- baddeleyite-type HfO2, (010)-oriented surface, slab thickness = 10.4 Å: GGA-PBE electron affinity (EA) 1.97 eV; vs lab value: HfO2 (phase not stated): electron affinity 2.5 eV
- W2SSe2Te (Cm, no. 8), ultrathin sheet, thickness 1 layer: DFT-LDA (remark: doubtful) electron affinity (EA) 3.62 eV
- MgV2O6 (C2/m), (010) surface, 5.2 Å film: GGA-PBE electron affinity (EA) 5.09 eV
- monoclinic InSe (C2/m), sheet, 1 layer: r2SCAN+D3(BJ) electron affinity (EA) 3.60 eV; vs lab value: InSe (layered, R3m): electron affinity 4.45 eV (few layers)
- Nb2O5 (Pmmn, no. 59), (010)-oriented surface, slab thickness = 19.3 Å: r²SCAN electron affinity (EA) 4.43 eV; vs lab value: Nb2O5 (phase not stated): electron affinity 4.33 eV
- InGaAl2N4 (P3m1, no. 156), (11-20)-oriented surface, slab thickness = 6.5 Å: GGA-PBEsol electron affinity (EA) 4.16 eV
- PbSnSeTe (R3m, no. 160), (11-20)-oriented surface, slab thickness = 6.6 Å: r²SCAN electron affinity (EA) 3.93 eV
- InAl2NP2 (P3m1, no. 156), (11-20)-oriented surface, slab thickness = 7.5 Å: GGA-PBE electron affinity (EA) 4.14 eV
- BaCP2 (R-3m, no. 166), (10-10)-oriented surface, slab thickness = 6.0 Å: GGA-PBE electron affinity (EA) 3.16 eV
- AlN, (10-10)-oriented surface, slab thickness = 13.5 Å: GGA-PBEsol electron affinity (EA) 2.98 eV; vs lab value: AlN (P63mc): electron affinity 1.9 eV
- Bi2SSeTe (R3m, no. 160), ultrathin sheet, 3 monolayers: PBE+D3(BJ) (remark: doubtful) electron affinity (EA) 4.41 eV
- chalcopyrite AgInSe2 (I-42d, no. 122), (110)-oriented surface, slab thickness = 8.6 Å: HSEsol electron affinity (EA) 4.41 eV
- TiSn3Se8 (P2/m, no. 10), ultrathin sheet, 2 monolayers: r2SCAN+rVV10 electron affinity (EA) 5.91 eV
- Al3PAs2 (P3m1, no. 156), (11-20)-oriented surface, slab thickness = 4.0 Å: GGA-PBEsol electron affinity (EA) 3.82 eV
- ordered Sn0.5Si0.5O2 (Cmmm, no. 65), (010)-oriented surface, slab thickness = 6.4 Å: PBE0@PBE electron affinity (EA) 4.92 eV
- scheelite SrWO4 (I41/a), (001) surface, 11.8 Å film: HSE06@PBE electron affinity (EA) 2.14 eV
- ordered Zr0.5Ti0.5O2 (Pc, no. 7), (010)-oriented surface, slab thickness = 10.0 Å: GGA-PBE electron affinity (EA) 4.24 eV
- ZrO2, (001) film, about 14 Å thick, with S for the outermost O: GGA-PBE electron affinity (EA) 4.63 eV
- Li2HCl (R-3m, no. 166), (11-20)-oriented surface, slab thickness = 11.6 Å: PW91 electron affinity (EA) 1.79 eV
- BaMg2P2 (P-3m1, no. 164), (11-20)-oriented surface, slab thickness = 8.8 Å: GGA-PBE electron affinity (EA) 2.55 eV
- ordered Mg0.25Zn0.75O (P3m1, no. 156), (11-20)-oriented surface, slab thickness = 4.9 Å: GGA-PBE electron affinity (EA) 3.98 eV
- ZnGeN2 (R3m), (11-20) surface, 9.6 Å film: GGA-PBEsol electron affinity (EA) 5.03 eV
- CdGeO3 (R-3c, no. 167), (11-20)-oriented surface, slab thickness = 7.9 Å: rev-vdW-DF2 electron affinity (EA) 5.75 eV
- KAlF4 (I-4m2, no. 119), (100)-oriented surface, slab thickness = 14.6 Å: PW91 electron affinity (EA) 2.70 eV
- body-centered tetragonal ZnO, (100)-oriented surface, slab thickness = 11.1 Å: GGA-PBE electron affinity (EA) 4.45 eV; vs lab value: ZnO (P63mc): electron affinity 4.2 eV
- Ga3PAs2 (Imm2, no. 44), (010)-oriented surface, slab thickness = 11.8 Å: PBE+D3 electron affinity (EA) 3.95 eV
- wurtzite InSb (P63mc), (10-10) surface, 4.0 Å film: WC electron affinity (EA) 3.54 eV; vs lab value: InSb (F-43m): electron affinity 4.59 eV
- ordered MgS0.5Se0.5 (R-3m, no. 166), (11-20)-oriented surface, slab thickness = 3.8 Å: RPBE electron affinity (EA) 3.15 eV
- rock-salt PbTe (Fm-3m), (110) surface, 4.6 Å film: WC electron affinity (EA) 3.72 eV; vs lab value: PbTe (cubic, Fm-3m): electron affinity 4.6 eV (298 K)
- GaAlAs2 (P3m1), (11-20) surface, 4.0 Å film: GGA-PBE electron affinity (EA) 3.70 eV
- Ge6TeS5, sheet: GGA-PBE electron affinity (EA) 3.34 eV
- cubic diamond (C), (111)-oriented surface, H-terminated 6.2 Å slab: HSE06@PBE electron affinity (EA) 0.74 eV